{"formula": "Pt2NCl", "sg": "P-4m2", "case": "S substituting for Cl, 1 in 8", "xc": "DFT-PBEsol", "lattice constant a [Å]": 3.049, "lattice constant c [Å]": 6.422, "mean distance from the doped site to its 4 nearest neighbours [Å]": 2.343, "change in volume per atom [%]": -0.552}
{"formula": "ZnPtF₆", "sg": "No. 148", "case": "Sb substituting for Zn (Sb_Zn), 1/4 substitution", "xc": "DFT-PBEsol", "lattice constant a [Å]": 5.080, "lattice constant c [Å]": 14.09, "mean distance from the doped site to its 6 nearest neighbours [Å]": 2.159, "change in volume per atom [%]": 5.789}
{"formula": "MgPbSSe", "sg": "No. 8", "xc": "DFT-PBE", "lattice constant a [Å]": 6.990, "lattice constant b [Å]": 4.035, "lattice constant c [Å]": 7.156, "density [g/cm³]": 5.961, "mean distance to the nearest neighbour [Å]": 2.796, "mean distance from Pb to its 6 nearest neighbours [Å]": 3.033}
{"formula": "MgRh₆As₄", "sg": "No. 187", "observed": "a = 7.271, c = 3.612 Å (X-ray diffraction)", "xc": "DFT-PBEsol", "lattice constant a [Å]": 7.248, "lattice constant c [Å]": 3.612}
{"formula": "Na3Bi", "sg": "Fm-3m", "xc": "DFT-PBEsol", "lattice constant a [Å]": 7.599}
{"formula": "Sc₄Ti₃O₁₂", "sg": "No. 148", "xc": "DFT-PBE", "lattice constant a [Å]": 5.219, "lattice constant c [Å]": 26.35, "density [g/cm³]": 4.131, "mean distance to the nearest neighbour [Å]": 2.002, "mean distance from Ti to its 6 nearest neighbours [Å]": 1.985}
{"formula": "ordered Ge₀.₇₅Si₀.₂₅", "sg": "No. 2", "xc": "DFT (LDA)", "lattice constant a [Å]": 3.933, "lattice constant b [Å]": 6.806, "lattice constant c [Å]": 6.809}
{"formula": "RuAl", "sg": "No. 123", "case": "In substituting for Al (In_Al), 1-in-16 doping, with -2.4% equibiaxial strain parallel to (001)", "xc": "DFT-PBEsol", "lattice constant a [Å]": 2.905, "lattice constant c [Å]": 3.085, "mean distance from the doped site to its 8 nearest neighbours [Å]": 2.621, "change in volume per atom [%]": 1.158}
{"formula": "PtNi₃", "sg": "No. 12", "xc": "DFT-PBE", "lattice constant a [Å]": 8.950, "lattice constant b [Å]": 5.167, "lattice constant c [Å]": 4.468, "density [g/cm³]": 12.62, "mean distance to the nearest neighbour [Å]": 2.538, "β of the conventional cell [°]": 108.9}
{"formula": "RuGeS", "sg": "No. 31", "xc": "DFT-PBE", "lattice constant a [Å]": 2.974, "lattice constant b [Å]": 5.359, "lattice constant c [Å]": 6.086}
{"formula": "ordered MgIn₀.₅Al₁.₅O₄", "sg": "No. 8", "xc": "DFT-PBE", "lattice constant a [Å]": 16.93, "lattice constant b [Å]": 3.204, "lattice constant c [Å]": 5.576, "density [g/cm³]": 4.116, "mean distance to the nearest neighbour [Å]": 1.925, "β of the conventional cell [°]": 96.69}
{"formula": "In₃P₂As", "sg": "No. 164", "case": "Se substituting for P (Se_P), 1/8 substitution", "xc": "DFT-r2SCAN", "lattice constant a [Å]": 3.932, "lattice constant c [Å]": 9.746, "mean distance from the doped site to its 6 nearest neighbours [Å]": 2.857, "change in volume per atom [%]": 1.186}
{"formula": "ordered W₀.₂₅Mo₀.₇₅C", "sg": "No. 194", "xc": "DFT-r2SCAN", "lattice constant a [Å]": 5.833, "lattice constant c [Å]": 5.704}
{"formula": "SnGeSb₂Te₅", "sg": "No. 8", "xc": "DFT-r2SCAN", "lattice constant a [Å]": 13.74, "lattice constant b [Å]": 6.181, "lattice constant c [Å]": 9.701}
{"formula": "Co₂Pd", "case": "(110) surface slab, thickness ≈ 7 Å, indexed as {100} in the underlying cubic cell", "xc": "DFT-PBEsol", "lattice constant a [Å]": 3.682, "lattice constant b [Å]": 10.53, "mean distance to the nearest neighbour [Å]": 2.400, "height between the outermost atoms [Å]": 5.778}
{"formula": "Ga₁₆GeAs₁₅", "sg": "No. 217", "xc": "DFT-PBEsol", "lattice constant a [Å]": 11.38}
{"formula": "In3Ga3PAs5", "sg": "Pmm2", "xc": "DFT-r2SCAN", "lattice constant a [Å]": 4.129, "lattice constant b [Å]": 12.38, "lattice constant c [Å]": 5.874}
{"formula": "BaAg₂S₂", "sg": "No. 164", "case": "K substituting for Ba (K_Ba), doped with 16.7% potassium", "xc": "DFT-PBEsol", "lattice constant a [Å]": 4.267, "lattice constant c [Å]": 7.186, "mean distance from the doped site to its 6 nearest neighbours [Å]": 3.123, "change in volume per atom [%]": -0.628}
{"formula": "Ti₂TaNi₂Al₁₁", "sg": "No. 99", "xc": "DFT-PBE", "lattice constant a [Å]": 3.900, "lattice constant c [Å]": 15.87}
{"formula": "Ru₃Ir₅", "sg": "No. 38", "case": "Cu substituting for Ru (Cu_Ru) (site 1 of 3), doped with 8.33% copper", "xc": "DFT-r2SCAN", "lattice constant a [Å]": 4.349, "lattice constant b [Å]": 5.444, "lattice constant c [Å]": 9.449, "mean distance from the doped site to its 12 nearest neighbours [Å]": 2.709, "change in volume per atom [%]": -0.333}
{"formula": "ZrTiN2Cl2", "sg": "Pmm2", "xc": "PBE+D3(BJ)", "lattice constant a [Å]": 3.394, "lattice constant b [Å]": 4.023, "lattice constant c [Å]": 7.947, "density [g/cm³]": 3.642, "mean distance to the nearest neighbour [Å]": 2.208, "mean distance from Ti to its 4 nearest neighbours [Å]": 2.034}
{"formula": "ordered Ge₀.₆₂₅Si₀.₃₇₅", "sg": "No. 1", "case": "As substituting for Si (As_Si) (site 3 of 3), 1/12 substitution", "xc": "DFT-PBEsol", "lattice constant a [Å]": 3.969, "lattice constant b [Å]": 6.843, "lattice constant c [Å]": 6.849, "mean distance from the doped site to its 4 nearest neighbours [Å]": 2.492, "change in volume per atom [%]": 0.646}
{"formula": "Ni₂Ge", "sg": "No. 194", "case": "Cd substituting for Ge (Cd_Ge), doped with 25% cadmium", "xc": "DFT-PBE", "lattice constant a [Å]": 4.104, "lattice constant c [Å]": 5.115, "mean distance from the doped site to its 11 nearest neighbours [Å]": 2.633, "change in volume per atom [%]": 4.298}
{"formula": "Ti3B2Si", "sg": "P63/mmc", "case": "N substituting for B, 25% N", "xc": "DFT-PBE", "lattice constant a [Å]": 3.120, "lattice constant c [Å]": 18.10, "mean distance from the doped site to its 6 nearest neighbours [Å]": 2.148, "change in volume per atom [%]": -3.411}